DFT results

When Mg2SnGeO6 (space group No. 146) (on the lattice of Mg2TiGeO6) is calculated with DFT (LDA), the mean nearest-neighbour distance is 1.912 angstrom and the mean Sn-site bond distance (CN = 6) is 2.041 angstrom.
We ran PET-MAD-S 1.6 (machine-learned potential) on CdGa5 (space group No. 187) and found that its ΔH_f is 0.1 eV/atom.
We ran DFT-PBEsol on Pt3Ni3Sn2 (space group No. 115) (-0.8% uniaxial strain along [110]) and found that its lattice parameter a is 3.830 angstrom, its cell length c is 7.808 angstrom, its density is 14.48 g cm⁻³, its mean nearest-neighbour distance is 2.684 angstrom, its shortest Ni–neighbor distance in the first coordination shell is 2.673 angstrom and its distance from Ni to its farthest first-shell neighbor is 2.770 angstrom.
When Cs2Pb2Cl3Br3 (space group No. 115) is calculated with DFT-HSE06, the calculated smallest direct gap is 2.735 eV. Measurements on CsPbBr1.5Cl1.5 (alloy, Pnma) find a band gap of 2.6 eV (diffuse reflectance).
When Al2B3N4P (space group Cm) is calculated with GLLB-SC, the m_e* is 0.73 m0.
When SnPb2SiGe4 (space group No. 38) (-1.5% biaxial strain in the (010) plane) is calculated with DFT-r2SCAN, the calculated band-gap energy is 0.0 eV.
When TiHfCN (space group P4/mmm) (+0.75% biaxial strain in the (001) plane) is calculated with WC, the average volume per atom is 11 Å³ per atom.
When NaLiNb2O6 (space group No. 146) is calculated with HSE06@PBE, the calculated band-gap energy is 5.1 eV.
When Na3SbS4 (space group I-43m) is calculated with AM05 (remark: doubtful: it includes the strain energy of another functional's geometry), the ΔH_f is -0.7 eV/atom.
When an ultrathin sheet of GeSSe (+3% biaxial strain in its plane) is calculated with SCAN (remark: doubtful), the valence band maximum below the vacuum level is 6.7 eV.
When NbZr2CN2 (space group No. 71) is calculated with PET-OMat-S (machine-learned potential), the Voigt–Reuss–Hill shear modulus is 146.8 GPa and the E_VRH is 368.0 GPa.
We ran MACE-MPA-0 (machine-learned potential) on merenskyite (PdTe2) (+2% uniaxial strain along [1-100]) and found that its lowest q = 0 optical phonon frequency ν_opt (minus sign if imaginary) is 59.11 cm^-1.
When PtPdGeSi (space group No. 6) (at 7.5 GPa) is calculated with DFT (LDA), the electronic DOS in a window of about ±0.2 eV centered on the Fermi energy is 0.263 states/eV per atom.
When La2ScFeO6 (space group No. 148) is calculated with DFT-r2SCAN, the ΔH_f is -3.3 eV/atom.
When Ta5NbC6 (space group No. 47) is calculated with PET-MAD-S 1.6 (machine-learned potential) (remark: without LO-TO splitting), the maximum zone-center phonon frequency (no LO-TO splitting) is 585 cm^-1.
We ran DFT-PBE on CsSnClIBr (space group No. 123) (+1.2% uniaxial strain along [100]) and found that its m_e* is 0.12 m0.
When Pb2TiNbO6 (space group No. 123) is calculated with DFT-PBEsol, the magnetic moment is 0.0 μB/atom.
We ran DFT-PBE on ScGa3C3 (space group No. 194) and found that its Voigt–Reuss–Hill shear modulus is 118.5 GPa, its E_VRH is 281.4 GPa, its C11 is 360.8 GPa, its C12 is 95.08 GPa and its C13 is 57.48 GPa.
We ran PET-MAD-S 1.6 (machine-learned potential) on Hf3ZrO8 (space group P-42m) (+1% biaxial strain in the (001) plane) and found that its strain-induced change in total energy is 4.014 meV atom⁻¹ and its average in-plane stress (tensile positive) is 5.739 GPa.
We ran DFT-PBEsol on rh-In2O3 (+2% biaxial strain in the (11-20) plane, other dimensions held) and found that its mean nearest-neighbour distance is 2.156 angstrom, its shortest In–neighbor distance in the first coordination shell is 2.153 angstrom and its distance from In to its farthest first-shell neighbor is 2.298 angstrom.
When HgZn3S2Se2 (space group No. 38) is calculated with MACE-MPA-0+D3(BJ) (machine-learned potential), the average volume per atom is 23 Å³ per atom.
We ran DFT (LDA) on TiMo2N3 (space group No. 187) (remark: doubtful: it includes the strain energy of another functional's geometry) and found that its ΔH_f is -1.2 eV/atom.
When GaB5N5P (space group No. 156) is calculated with r²SCAN+rVV10, the electronic DOS in a window of about ±0.4 eV centered on the Fermi energy is 0.246 states/eV per atom.
When GeSn2N4 (space group No. 11) is calculated with DFT-PBEsol, the m_e* is 0.13 m0.